Task: estimate the HSE06 hybrid DFT result for a 2D form of WS₂ (-1% equibiaxial in-plane strain).
Answer: calculated bandgap 2.6 eV

Task: estimate the DFT (PBEsol) result for Sr₃VMnO₈ in R3m.
Answer: E_form -2.7 eV atom⁻¹

Q: What does DFT (PBEsol) give for ordered Si₀.₅Ge₀.₅ in Ama2 (+2% [010] uniaxial strain, lateral dimensions fixed) (remark: without LO-TO splitting)?
A: The highest-frequency Γ mode without LO–TO splitting is 457 cm⁻¹.
In experiments on Si0.5Ge0.5 (diamond-type random alloy, Fd-3m), the highest zone-centre phonon is 490 cm⁻¹ (film, 300 K, Raman scattering).

Q: What does AM05 give for rhombohedral BiAlO₃ in R3c?
A: The effective mass of electrons is 0.41 m_e.

Task: estimate the DFT-LDA result for LuBiTi2O6 in P4/mmm (at 6 GPa).
Answer: near-Fermi-level density of states (DOS, window half-width ≈ 0.2 eV) 0.571 states/eV per atom

Q: What does SevenNet-0 (machine-learned potential) give for Ta₂WRu₉ in P4/mmm?
A: The minimum optical phonon frequency ω_min at the Γ point (imaginary modes negative) is 43.93 cm⁻¹.

Task: estimate the DFT (PBE) result for C54 NbSi₂.
Answer: volume per atom 15 Å3/atom
As measured, NbSi2 (P6222) has a volume of 14.60 Å³/atom (diffraction).

Task: estimate the DFT-LDA result for ordered MoSe₀.₇₅Te₁.₂₅ in Pm ((001) in-plane biaxial strain of -3%, no out-of-plane cell relaxation) (remark: doubtful).
Answer: m_h* (harmonic average over directions) 0.747 m_e

Task: estimate the DFT-LDA result for bcc Fe in Im3̄m.
Answer: volume per atom 10 Å3/atom
As measured, it has a volume of 11.77 Å³/atom (300 K, diffraction).

Task: estimate the DFT (PBE) result for CuMnSe₂ in R3̄m.
Answer: near-Fermi-level density of states (DOS, window half-width ≈ 0.2 eV) 0.269 states/eV per atom, average v_F 6.781 10⁵ m/s, spin polarization near the Fermi level 93.86 % and largest local magnetic moment (spin contribution) 3.921 μB

Task: estimate the DFT (PBEsol) result for tetragonal BaTiO₃ (ε_biax = -1.5% in the (100) plane).
Answer: cell parameter along the c axis 4.000 Å, crystal density 6.194 g cm⁻³, average nearest-neighbour interatomic distance 2.087 Å, distance from titanium to the closest atom in its first coordination shell 1.857 Å, longest Ti–neighbour distance in the first coordination sphere 2.142 Å and out-of-plane strain normal to (100) 1.054 %
Measurements on unstrained BaTiO3 (tetragonal, P4mm) find a = 3.992, c = 4.036 Å (bulk) and a density of 6.02 g/cm³ (calculated from crystal structure).

Task: estimate the rSCAN result for Pt₂Al₃ in P3̄m1.
Answer: near-Fermi-level density of states (DOS, window half-width ≈ 0.2 eV) 0.164 states/eV per atom

Q: What does MACE-MPA-0+D3(BJ) (machine-learned potential) give for AgTaO₃ in Pm3̄m?
A: The volume per atom is 13 Å3/atom.
As measured, AgTaO3 (R3c) has a volume of 12.10 Å³/atom (diffraction).

Task: estimate the rigid-ion Morse (force field) result for ordered Ge₀.₂₅Si₀.₇₅O₂ in P312 (ordered, space group P312, 38% unlike pairs).
Answer: volume per atom 18 Å3/atom

Q: What does DFT (PBE) give for WMoO6 in P4/mmm?
A: The elastic constant C33 is 575.2 GPa and the elastic constant C44 is 66.33 GPa.

Task: estimate the DFT (PBEsol) result for ordered SnS₀.₂₅Se₀.₇₅ in Imma.
Answer: crystal density 6.056 g cm⁻³, average nearest-neighbour interatomic distance 2.912 Å, lattice parameter a 5.856 Å, lattice parameter b 5.856 Å, cell parameter along the c axis 23.78 Å and average Sn-site bond length (6 nearest neighbors) 2.944 Å

Task: estimate the HSE06@PBE result for AlBN₂ in R3m ((0001) in-plane biaxial strain of +2%, no out-of-plane cell relaxation).
Answer: calculated minimum direct band gap 5.433 eV

Q: What does DFT (PBEsol) give for Ag₂GaAlS₄ in Fmm2?
A: The relative energy vs. I4̄ ordering is 31.86 meV per atom.

Task: estimate the DFT (PBEsol) result for TlCu4Se3 in P4/mmm (-3% uniaxial strain along [001], other dimensions held).
Answer: near-Fermi-level density of states (DOS, window half-width ≈ 0.2 eV) 0.347 states/eV per atom, energy relative to the unstrained structure 4.476 meV per atom and axial stress under uniaxial loading (tensile positive) -2.465 GPa

Q: What does DFT (PBEsol) give for D019 Ti₃Ga in P6₃/mmc (ε_biax = +0.75% in the (0001) plane)?
A: The volume per atom is 16 Å3/atom.
As measured, unstrained Ti3Ga (P63/mmc) has a volume of 16.54 Å³/atom (diffraction).

Task: estimate the DFT (PBE) result for α-quartz SiO₂.
Answer: minimum optical phonon frequency ω_min at the Γ point (imaginary modes negative) 112.5 cm⁻¹

Task: estimate the PET-MAD-S 1.6 (machine-learned potential) result for In₂AlN₂As in Imm2 (remark: without LO-TO splitting).
Answer: highest-frequency Γ mode without LO–TO splitting 661 cm⁻¹

Q: What does DFT (PBEsol) give for ordered Sc₀.₇₅Ga₀.₂₅N in R3̄m (remark: doubtful: the gap is so narrow that the bands may be inverted)?
A: The m_h* (harmonic average over directions) is 0.516 m_e.

Task: estimate the SevenNet-l3i5 (machine-learned potential) result for ordered InAs₀.₅Sb₀.₅ in P3m1.
Answer: polycrystalline shear modulus in the Voigt-Reuss-Hill approximation 15.77 GPa, E_VRH 42.02 GPa, elastic constant C11 64.38 GPa, elastic constant C12 33.17 GPa, elastic constant C13 28.57 GPa and elastic constant C33 66.72 GPa

Task: estimate the r2SCAN meta-GGA result for bcc Mo.
Answer: elastic constant C44 102.3 GPa, Poisson's ratio (Hill) 0.304, polycrystalline P-wave velocity 6.559 km/s, transverse wave speed c_T in a polycrystalline solid 3.482 km/s and Debye temperature Θ_D from the average sound velocity 462.6 K
Experimentally, it has a C44 of 110 GPa (bcc), a Poisson's ratio of 0.32 (bcc, 298 K), a longitudinal speed of sound of 6370 m/s (bcc, 298 K), a transverse speed of sound of 3350 m/s (bcc) and a Debye temperature of 460 K (calorimetric, low-temperature specific heat).

Q: What does DFT (PBEsol) give for a sheet of MoReS3Se (+0.5% biaxial strain in its plane)?
A: The calculated bandgap is 0.0 eV.

Task: estimate the DFT-LDA result for Co₄Ni₃Cu in Pmmm (under 6 GPa).
Answer: near-Fermi-level density of states (DOS, window half-width ≈ 0.2 eV) 1.237 states/eV per atom, spin polarization near the Fermi level -68.26 % and largest local magnetic moment (spin contribution) 1.520 μB

Q: What does MACE-MPA-0 (machine-learned potential) give for YSc₃In₂N₆ in Cm (-1.5% [100] uniaxial strain)?
A: The energy relative to the unstrained structure is 1.925 meV per atom and the axial stress under uniaxial loading (tensile positive) is -3.391 GPa.

Task: estimate the DFT (PBEsol) result for MgScS₂I in I4̄m2 (ε_biax = +1.5% in the (001) plane).
Answer: energy relative to the unstrained structure 1.776 meV per atom and mean in-plane stress (negative in compression) 0.744 GPa

Q: What does DFT (PBE) give for ordered Mg₀.₅Zn₀.₅O in P3m1 (remark: doubtful: it includes the strain energy of another functional's geometry)?
A: The E_form is -2.0 eV atom⁻¹.

Q: What does DFT-LDA give for Fe₆GaSn in P6̄m2 (alternating spin-up and spin-down (0001) planes)?
A: The near-Fermi-level density of states (DOS, window half-width ≈ 0.2 eV) is 1.247 states/eV per atom, the spin polarization near the Fermi level is 1.75 % and the largest local magnetic moment (spin contribution) is 1.774 μB.

Q: What does DFT (PBE) give for Al2NP in P3m1 (on the lattice of Ga2NP)?
A: The average nearest-neighbour interatomic distance is 2.083 Å and the average distance from the Al site to its first coordination shell is 2.174 Å.